First-principles data

r²SCAN+U run on copper titanate (CuTiO3) (space group P-1, no. 2) finished: shear modulus = 69 GPa, Young modulus = 179 GPa
r²SCAN+rVV10 run on Ba3Nb4O12 (space group Im-3m, no. 229) finished: shear modulus = 117 GPa, Young modulus = 292 GPa
PBEsol run on Dy2CdGe2 (space group P4/mbm, no. 127) finished: shear modulus = 52 GPa, Young modulus = 130 GPa
r²SCAN run on LiZr3N4 (space group I4/mmm, no. 139) finished: shear modulus = 160 GPa, Young modulus = 388 GPa
r²SCAN+rVV10 run on Ta9IrSb2 (space group P-3c1, no. 165) finished: shear modulus = 105 GPa, Young modulus = 272 GPa
r²SCAN run on cubic double perovskite strontium aluminum tantalate finished: shear modulus = 119 GPa, Young modulus = 295 GPa
PBEsol run on LuIrPt2Si (space group P4mm, no. 99) finished: shear modulus = 68 GPa, Young modulus = 179 GPa
r²SCAN run on LiCa4Al6Ge6 (space group Im-3m, no. 229) finished: shear modulus = 24.5 GPa, Young modulus = 62.7 GPa
r²SCAN run on Gd3InO6 (space group R-3, no. 148) finished: shear modulus = 55 GPa, Young modulus = 147 GPa
r²SCAN run on Be4GaO4N (space group Imm2) finished: shear modulus = 133 GPa, Young modulus = 329 GPa
r²SCAN run on Cu2AlO2 (space group P-3m1, no. 164) finished: shear modulus = 63 GPa, Young modulus = 168 GPa
r²SCAN run on Dy2MgGe2 (space group P4/mbm, no. 127) finished: shear modulus = 62 GPa, Young modulus = 148 GPa
r²SCAN run on CsAl(CN2)2 (space group Fdd2, no. 43) finished: shear modulus = 3 GPa, Young modulus = 10 GPa
r²SCAN run on Au3ScO6 (space group P-1, no. 2) finished: shear modulus = 39 GPa, Young modulus = 106 GPa
r²SCAN run on hafnia (HfO2) (space group C2/m, no. 12) finished: shear modulus = 71 GPa, Young modulus = 189 GPa; vs lab value: HfO2 (P21/c): shear modulus 109.2 GPa (powder, sonic resonance at room temperature); HfO2 (monoclinic, P21/c): Young's modulus 240 GPa (298 K)
r²SCAN run on Bi6UO12 (space group R-3, no. 148) finished: shear modulus = 28 GPa, Young modulus = 73 GPa
r²SCAN+U run on Nb6V3O11 (space group P-3m1, no. 164) finished: shear modulus = 65 GPa, Young modulus = 160 GPa
r²SCAN+rVV10 run on Sb2Te3 (space group C2/m) finished: shear modulus = 18 GPa, Young modulus = 43 GPa; vs lab value: Sb2Te3 (R-3m): shear modulus 18 GPa (polycrystal, 300 K, resonant ultrasound), Young's modulus 45 GPa (polycrystal, 300 K, resonant ultrasound)
r²SCAN run on Na7Ca2Pd (space group Cmcm, no. 63) finished: shear modulus = 6 GPa, Young modulus = 14 GPa
PBEsol run on VTc (space group Pm-3m, no. 221) finished: shear modulus = 135 GPa, Young modulus = 348 GPa
r²SCAN run on Tc2Ru3C (space group P-6m2, no. 187) finished: shear modulus = 199 GPa, Young modulus = 501 GPa
PBEsol run on Y2PtO5 (space group C2/m, no. 12) finished: shear modulus = 51 GPa, Young modulus = 136 GPa
r²SCAN run on SrPbSn2 (space group R-3m, no. 166) finished: shear modulus = 16 GPa, Young modulus = 43 GPa
PBEsol run on ScO (space group P63/mmc) finished: shear modulus = 128 GPa, Young modulus = 312 GPa
r²SCAN run on Rb2WO3(TeO3) (space group R3m, no. 160) finished: shear modulus = 21 GPa, Young modulus = 54 GPa
r²SCAN+rVV10 run on LiAgTe6 (space group P1, no. 1) finished: shear modulus = 15 GPa, Young modulus = 37 GPa
r²SCAN+rVV10 run on Ba2Sr2P2O (space group I4/mmm, no. 139) finished: shear modulus = 32 GPa, Young modulus = 80 GPa
r²SCAN+rVV10 run on Ca5Y3Te8 (space group P4/mmm, no. 123) finished: shear modulus = 27 GPa, Young modulus = 68 GPa
r²SCAN run on La3TaV2O12 (space group C2/c, no. 15) finished: shear modulus = 34 GPa, Young modulus = 94 GPa
r²SCAN run on Tl2Sb2O(AsO4)2 (space group P21/c, no. 14) finished: shear modulus = 11 GPa, Young modulus = 26 GPa
r²SCAN run on MgBe2V2O8 (space group P-3) finished: shear modulus = 57 GPa, Young modulus = 148 GPa
r²SCAN run on FeRuSi3 (space group P21/c, no. 14) finished: shear modulus = 134 GPa, Young modulus = 331 GPa